How well do first-principles methods describe GdFe(CN)6·4H2O (Cmcm)?

Volume. Calculations give 12.02 Å³/atom with r²SCAN+rVV10. In the lab it is 12.37 Å³/atom (173 K, diffraction).